DFT results

tetragonal TaVMo6 (space group No. 123), hafnium substitutional on tantalum, substitution level 1/4 by optB88-vdW -> DOS within ~0.4 eV of E_F 0.582 states/eV per atom
rhombohedral CoPt2Ni4 (space group No. 160) by SevenNet-l3i5 (machine-learned potential) (remark: without LO-TO splitting) -> maximum zone-center phonon frequency (no LO-TO splitting) 329 cm^-1
orthorhombic NaLi2Sc6Nb3N12 (space group No. 42) by DFT (PBEsol) -> formation energy from the elements -1.51 eV/atom
rhombohedral Ni2InTaO6 (space group No. 146) by DD-r2SCANH -> calculated widest band gap in the vicinity of the Fermi level 4.372 eV, calculated energy gap between occupied and unoccupied states 4.372 eV, maximum local spin moment 1.724 μB
rhombohedral K3TaSeTe3 (space group No. 160), bismuth substitutional on tellurium, substitution level 1/12 by HSE06 hybrid DFT -> unit cell dimension a 12.61 angstrom, cell parameter along the c axis 7.113 angstrom, average distance from the impurity site to its closest neighbour 2.772 angstrom, per-atom volume change ΔV/V_0 0.386 %
cubic La2AuGe (1 1 0) surface (space group No. 225), 7.9-Å-thick slab by HISS+SOC -> DOS within ~0.2 eV of E_F 0.648 states/eV per atom
Y3VPd12 (space group P4/mmm), neutral Y-on-Pd antisite (site 2 of 5), 32-atom cell, from the pure elements by SevenNet-0 (machine-learned potential) -> ΔE_f -0.07 eV
orthorhombic WMoS4 (space group No. 35), two-dimensional crystal, 4-layer by rVV10 -> calculated minimum direct band gap 1.590 eV; vs lab value: bulk WMoS4 (alloy, P63/mmc): smallest direct gap = 1.92 eV (80 K, reflectance)